DFT results

1. Na2PbSnO4 (space group P-6m2): LDA (remark: doubtful: it includes the strain energy of another functional's geometry) formation energy -1.5 eV per atom
2. PdCu4Ni2 (space group P-1): PBEsol formation energy 0.0 eV per atom
3. PbBeZn2Se4 (space group P3m1): LDA hole effective mass (harmonic mean over directions) 0.402 mₑ
4. Ti5In (space group Cmmm): r²SCAN density of states within about 0.2 eV of the Fermi energy 1.274 states/eV per atom
5. BePb3S4 (space group P-43m): vdW-DF2 (remark: without LO-TO splitting) top zone-centre optical mode 283 1/cm
6. CdPb4Se5 (space group I4/mmm), +2% biaxial strain parallel to (110): HSE06 effective mass of electrons 0.23 mₑ
7. Ga2In2P3As (space group I-4m2): PBEsol energy relative to the Cmm2 ordering 12.49 meV/atom
8. Pt5CuP (space group P4/mmm), -0.75% biaxial strain parallel to (001): r²SCAN-L calculated band-gap energy 0.0 eV
9. Ga2AlPAs2 (space group P3m1): GFN1-xTB (tight binding) average volume per atom 23 Å^3/atom
10. CaZnSiGeN4 (space group I-4), +1% biaxial strain parallel to (001): HSE06 calculated direct band gap 3.879 eV, energy difference ΔE with respect to the unstrained lattice 0.932 meV/atom, avg. in-plane stress (+ = tension) 1.302 GPa
11. C4Cl6 (space group C2/m): DD-RSH-CAM calculated direct band gap 8.618 eV
12. C4H5N3Se5 (space group P-1): HSE06+D3(BJ) (remark: without LO-TO splitting) top zone-centre optical mode 3537 1/cm
13. Hf2Pt3Si4 (space group P-3m1): N12 formation energy -0.6 eV per atom
14. wurtzite cadmium sulfide, under +4.5% shear between [0001] and [11-20]: GLLB-SC calculated band-gap energy 2.3 eV; vs lab value: unstrained CdS (P63mc): band gap 2.42 eV (bulk)
15. Fe5Al3 (space group Cmmm), -0.75% uniaxial deformation along [001]: PET-OMat-S (machine-learned potential) energy difference ΔE with respect to the unstrained lattice 0.471 meV/atom, σ (uniaxial, tension positive) -1.698 GPa
16. LiLa2RuO6 (space group P21/c): HSE06 calculated band-gap energy 2.3 eV
17. SiBiTe3 (space group R-3): r²SCAN+D3(BJ) formation energy -0.2 eV per atom
18. Mg2PbCl6 (space group P-31m): HSE06 (remark: doubtful) hole effective mass (harmonic mean over directions) 1.010 mₑ
19. Hf3Ni3Ge2Si (space group P-62m): LAK density of states within about 0.2 eV of the Fermi energy 0.436 states/eV per atom
20. AlNbCN (space group P-6m2): PET-MAD-S 1.6 (machine-learned potential) formation energy -0.8 eV per atom
21. Sc6Sn2S (space group P-3m1): r²SCAN+rVV10 density of states within about 0.2 eV of the Fermi energy 0.931 states/eV per atom
22. Ge2SeTe (space group Cm), +1.5% biaxial strain parallel to (001): HSE06 calculated direct band gap 1.023 eV, energy difference ΔE with respect to the unstrained lattice 1.792 meV/atom, avg. in-plane stress (+ = tension) 0.829 GPa
23. Ta2Hf5 (space group C2/m): mBEEF density of states within about 0.2 eV of the Fermi energy 1.127 states/eV per atom
24. InGa3Al3As7 (space group R3m): r²SCAN Hill-averaged shear modulus GH 42.76 GPa, Young's modulus (Voigt–Reuss–Hill average) 106.8 GPa, elastic stiffness constant C11 134.9 GPa, elastic stiffness constant C12 42.06 GPa, elastic stiffness constant C13 34.51 GPa
25. PbIn2SnO6 (space group R-3), at 6 GPa: HSE06 effective mass of electrons 0.30 mₑ
26. AlSeCl (space group Pmmn), at 1 GPa: HSE06+D3 average volume per atom 21 Å^3/atom
27. PtPd2Cu (space group P4/mmm): PBEsol bulk modulus 216 GPa
28. Li2Ge2Se3 (space group C2/m): PET-MAD-S 1.6 (machine-learned potential) formation energy -0.7 eV per atom
29. SnGeS3 (space group P-31m): r²SCAN+rVV10 average volume per atom 23 Å^3/atom; vs lab value: SnGeS3 (P21/c): volume 24.47 Å³/atom (diffraction)
30. Lu6O3N2 (space group C2/m): SevenNet-l3i5 (machine-learned potential) bulk modulus 130 GPa
31. CrIr3 (space group Pm-3m): r²SCAN density of states within about 0.2 eV of the Fermi energy 0.676 states/eV per atom, average Fermi velocity 6.020 10⁵ m/s, near-EF spin polarization 40.54 %, maximum local spin moment 2.459 Bohr magnetons
32. KReBr6 (space group R-3): OFR2 (remark: doubtful: it includes the strain energy of another functional's geometry) formation energy -0.9 eV per atom